DFT results

When Rb substituting for K in KTe3O6F (R-3) (1 of 4 replaced) is calculated with r2SCAN meta-GGA, the lattice parameter a is 9.472 Å, the c-axis length is 14.26 Å, the ⟨d_NN⟩ (dopant site, 7-fold coordination) is 2.927 Å and the lattice volume change on a per-atom basis is 1.242 %.
When bromine on the boron site (BrB) (6-fold site) in Ru2B3 (P63/mmc) (1-in-24 replacement) is calculated with r2SCAN meta-GGA, the lattice parameter a is 2.960 Å, the c-axis length is 12.83 Å, the ⟨d_NN⟩ (dopant site, 6-fold coordination) is 2.340 Å and the lattice volume change on a per-atom basis is 4.071 %.
We ran r2SCAN meta-GGA on antimony on the tin site (SbSn) (site 3 of 5) in Sn5Ge9 (Imm2) (1-in-10 replacement) and found that its lattice parameter a is 4.262 Å, its cell length b is 4.265 Å, its c-axis length is 42.13 Å, its ⟨d_NN⟩ (dopant site, 4-fold coordination) is 2.682 Å and its lattice volume change on a per-atom basis is 0.944 %.
As measured, Mn3Ir (Pm-3m) has a = 3.77 Å. As measured, Mn3Ir (L12 (AuCu3 type), Pm-3m) has a density of 11070 kg/m³. When Mn3Ir (Pm-3m) is calculated with DFT (PBEsol), the lattice parameter a is 3.570 Å, the D_calc is 13.03 g/cm³, the average nearest-neighbor distance ⟨d_NN⟩ is 2.524 Å and the shortest nearest-neighbor distance is 2.524 Å.
When Zn substituting for Cd (site 2 of 6) in Cd8S7Se (Pmm2) (1 in 16) is calculated with r2SCAN meta-GGA, the lattice parameter a is 4.158 Å, the cell length b is 8.319 Å, the c-axis length is 11.74 Å, the ⟨d_NN⟩ (dopant site, 4-fold coordination) is 2.365 Å and the lattice volume change on a per-atom basis is -1.617 %.
We ran r2SCAN meta-GGA on magnesium on the indium site (MgIn) in BiSnIn (F-43m) (1-in-8 replacement) and found that its lattice parameter a is 7.382 Å, its ⟨d_NN⟩ (dopant site, 4-fold coordination) is 3.191 Å and its lattice volume change on a per-atom basis is -1.070 %.
We ran DFT (PBEsol) on cerium on the vanadium site (Ce_{V}) in L12 Pd3V (1-in-8 replacement) and found that its lattice parameter a is 3.871 Å, its ⟨d_NN⟩ (dopant site, 12-fold coordination) is 2.812 Å and its lattice volume change on a per-atom basis is 2.634 %.
When aluminum on the tungsten site (AlW) in tungstic oxide (P-421m) (1-in-8 replacement) is calculated with r2SCAN meta-GGA, the lattice parameter a is 7.537 Å, the c-axis length is 3.865 Å, the ⟨d_NN⟩ (dopant site, 6-fold coordination) is 1.877 Å and the lattice volume change on a per-atom basis is -1.595 %.